wurtzite boron phosphide, +0.5% biaxial strain in the (10-10) plane by r2SCAN meta-GGA -> volume per atom 11.7 Å³/atom; vs observed: unstrained BP (F-43m): volume = 11.68 Å³/atom (diffraction)
BiGeTe2 (space group R-3m) by GGA-PBEsol -> bulk modulus B_0 55 GPa